DFT results

[vdW-DF-cx] orthorhombic FeB (Pnma), biaxial ε∥ = +2%, (010) plane: N(E) within ~0.2 eV of EF = 0.773 states/eV per atom, DOS spin polarization near EF = -72.40 %, highest spin moment of any atom = 1.187 μ_B [experimental value: unstrained FeB (Pnma): ordered moment = 1.1 μB (for Fe, 4 K, magnetisation)]
[GW (G0W0@PBE)] Ruddlesden-Popper Ba2PbO4 (I4/mmm): computed direct band gap = 2.175 eV
[PBEsol] hexagonal Ac3Ge (P63/mmc): enthalpy of formation = -0.21 eV atom⁻¹
[r2SCAN] Ti2CCd (P63/mmc): N(E) within ~0.2 eV of EF = 0.508 states/eV per atom
[PET-OMAD-S (machine-learned potential)] monoclinic Al2In3As4Sb (Cm): enthalpy of formation = -0.23 eV atom⁻¹
[PBE] zinc-blende GaN, uniaxial [001] strain of +1.5%: hole effective mass mh* harmonically averaged over directions = 0.334 m₀, E_strained − E_unstrained = 1.354 meV/atom, uniaxial stress (+ tensile, − compressive) = 2.555 GPa [experimental value: unstrained GaN (hexagonal, P63mc): hole mass = 0.6 m_e (298 K)]
[PBE] FeB-type HfSi, biaxial ε∥ = -1%, (001) plane: length of lattice vector a = 6.828 Å, b lattice parameter = 3.754 Å, c = 5.273 Å, ρ_calc = 10.15 g/cm³, average nearest-neighbor distance = 2.573 Å, smallest first-neighbour distance of silicon = 2.455 Å [experimental value: HfSi (Pnma): a = 6.889, b = 3.772, c = 5.223 Å (diffraction, on the paper's own axes); unstrained HfSi (FeB type, Pnma): density = 10.27 g/cm³]
[r2SCAN] cubic Al2CoRu (Fm-3m): N(E) within ~0.2 eV of EF = 0.419 states/eV per atom, mean Fermi speed = 5.680 10⁵ m/s
[SCAN] ordered SnS0.5Se1.5, free-standing 2D crystal (remark: doubtful): electron affinity χ = 5.46 eV
[LDA] In2AlP2As (I-4m2): hole effective mass mh* harmonically averaged over directions = 0.153 m₀, GH = 35.40 GPa, Hill Young's modulus EH = 91.31 GPa, C11 = 128.7 GPa, C12 = 33.84 GPa
[r2SCAN] La2LuAlO6 (C2/m): enthalpy of formation = -3.70 eV atom⁻¹
[HSE06@PBE] Na5LiS6 (Amm2), -2.25% biaxial strain in the (001) plane, other dimensions held: computed band gap = 1.63 eV
[r2SCAN] orthorhombic ordered InTe0.5S0.5 (Fmmm), +1.6% equibiaxial strain in (001), other strain components zero: average nearest-neighbor distance = 2.848 Å, smallest first-neighbour distance of tellurium = 2.834 Å, d_max from Te to its first coordination shell = 2.834 Å
[MACE-MPA-0 (machine-learned potential)] hexagonal V3Te4 (P63/m) (remark: doubtful: it relaxed to a cell whose proportions differ from the given one's by over 8%; without LO-TO splitting): maximum zone-center phonon frequency (no LO-TO splitting) = 211 1/cm
[PBE] rock-salt HfC (Fm-3m) (remark: without LO-TO splitting): maximum zone-center phonon frequency (no LO-TO splitting) = 424 1/cm
[PBEsol] trigonal GaIn2P2Sb (P3m1): N(E) within ~0.2 eV of EF = 0.091 states/eV per atom
[PBEsol] monoclinic CuKH2O2 (C2), under 2.5 GPa: cell volume per atom = 12.1 Å^3/atom
[r2SCAN] Pb2NiWO6 (I4/m): highest spin moment of any atom = 1.698 μ_B
[PBE] NaScMn2O6 (I-42m) (remark: not the ground state; doubtful): enthalpy of formation = -2.06 eV atom⁻¹
[GW (G0W0@PBE)] YTlO3 (R32): computed band gap = 1.74 eV
[PBEsol] trigonal Ga3PAsSb (P3m1), constrained to the In3PAsSb lattice (remark: doubtful): GH = 18.34 GPa, Hill Young's modulus EH = 41.61 GPa, C11 = 43.44 GPa, C12 = 15.53 GPa, C13 = -1.23 GPa, C33 = 57.65 GPa
[PBE] orthorhombic InCsBrF2 (Imm2) (remark: doubtful): effective mass of electrons = 0.64 m₀
[PET-OMat-S (machine-learned potential)] rhombohedral HgCdSeTe (R3m) (remark: without LO-TO splitting): maximum zone-center phonon frequency (no LO-TO splitting) = 147 1/cm
[r2SCAN] tetragonal Bi2Th (P4/nmm), under 2 GPa: length of lattice vector a = 4.507 Å, c = 9.256 Å, ρ_calc = 11.48 g/cm³, average nearest-neighbor distance = 3.251 Å, smallest first-neighbour distance of thorium = 3.283 Å, d_max from Th to its first coordination shell = 3.423 Å [experimental value: Bi2Th (P4/nmm) at ambient pressure: a = 4.492, c = 9.298 Å (diffraction)]